Calculated properties

formula  symmetry  system  method  remark  valence band maximum below the vacuum level [eV]  measured
monoclinic CuBSSe  Cc  (010) facet, 7.2 Å film  HSE  -  5.82  -
cubic ZnPo  F4̄3m  (110) facet, 15.5 Å film  HISS  -  5.34  -
Ge₂AlTaO₆  -  Bi_{Ge} in a sheet, 1 in 6  DFT-LDA  doubtful  3.68  -
rhombohedral ZrS₂  R3̄m  nanosheet, 5 layers  MS2  -  6.71  ZrS2 (P-3m1): ionisation energy = 6.9 eV (single crystal, (001) face, photoemission threshold)
Hf3Zr2S8Te2  Cm  sheet, 2 layers  HSE06+D3  -  5.51  -
monoclinic ordered Cd₀.₄Hg₀.₂Zn₀.₄S  Cm  (010) facet, 4.0 Å film  r2SCAN+D3(BJ)-ATM  -  6.09  -
LiMgBN2  I-4m2  (100) surface, 11.3 Å film  DFT-LDA  -  5.08  -
tetragonal MgCaP  I4/mmm  (100) facet, 4.1 Å film  TASK  -  2.86  -
monoclinic In₂B₂As₃Sb  Cm  (010) facet, 5.6 Å film  HSE  -  4.98  -
monoclinic ZrLa₂MgO₆  P2₁/c  (010) facet, 5.8 Å film  r²SCAN  -  5.35  -
orthorhombic TiZr₂GeO₈  Imm2  (010) facet, 9.9 Å film  HSE  -  8.16  -
As2O3  C2  sheet, 2 layers  r2SCAN+rVV10  -  6.17  -
monoclinic PdCsBr₃  C2/m  (010) facet, 10.7 Å film  GGA-PBEsol  -  6.10  -
rhombohedral BiMgSrI  R3̄m  nanosheet, 1 layer  rVV10  -  4.99  -
CaTlSbCl6  P312  (11-20) surface, 7.0 Å film  GGA-PBEsol  -  6.75  -
orthorhombic ZnCdMgS₃  Imm2  (100) facet, 7.9 Å film  GGA-PBEsol  -  6.09  -
orthorhombic LiCNS  Pnma  (010) facet, 5.4 Å film  r²SCAN  doubtful: the cells may differ in a second way, such as a distortion that only some of them made, so their differences needn't come from the stated change  6.72  -
orthorhombic ordered Cd₀.₅Hg₀.₅S₀.₅Se₀.₅  Pmn2₁  (100) facet, 8.5 Å film  BEEF-vdW  -  6.01  -
orthorhombic MgTeMoO₆  P2₁2₁2  nanosheet, 2 layers  HSE  -  8.77  -
MgSiO3 post-perovskite  Cmcm  (110) surface, 10.3 Å film  HSE  -  7.10  -
AgMgRbTe₂  -  (100) surface slab, about 9 Å thick, with S for the outermost Te  LDA+SOC  -  4.14  -
In4GaP4Sb  Imm2  (100) surface, 6.3 Å film  r²SCAN  -  4.68  -
BeCu2Br4  I-42m  (100) surface, 8.4 Å film  HSE  -  6.90  -
Al4N3P  P3m1  (11-20) surface, 4.9 Å film  r²SCAN  -  5.25  -